- hcp Ti: MS1 V/N 17.4 Å³/atom; vs experimental value: volume 17.64 Å³/atom (diffraction)
- rhombohedral MoRu3Si4 (space group R3, rhombohedral): HISS V/N 13.0 Å³/atom
- 1T-PdSe2 (space group P-3m1), +1% uniaxial strain along [0001]: DFT-LDA V/N 18.8 Å³/atom; vs experimental value: unstrained PdSe2 (Pbca): volume 21.20 Å³/atom (diffraction)
- rhombohedral FrPtF6 (space group R-3m, rhombohedral), +1% (0001) biaxial strain: HSE03 theoretical band gap 0.00 eV
- rhombohedral Ca2Ga4SO7 (space group R3m, rhombohedral): r²SCAN+D3(BJ)-ATM CBM effective mass 0.30 m0
- orthorhombic Li3Nb3FeOs2Sn3 (space group Imm2, orthorhombic): DFT (PBEsol) (remark: doubtful) CBM effective mass 0.38 m0
- LaInGa (space group P3m1): BEEF-vdW density of states N(E) averaged over approximately E_F ± 0.2 eV 0.539 states/eV per atom, mean magnitude of the group velocity on the Fermi surface 4.393 10⁵ m/s
- 10H-SiC (space group P3m1), +1% uniaxial strain along [0001], other dimensions held: r2SCAN meta-GGA theoretical lowest direct bandgap 3.526 eV; vs experimental value: unstrained SiC (3C, F-43m): smallest direct gap 6.0 eV (298 K)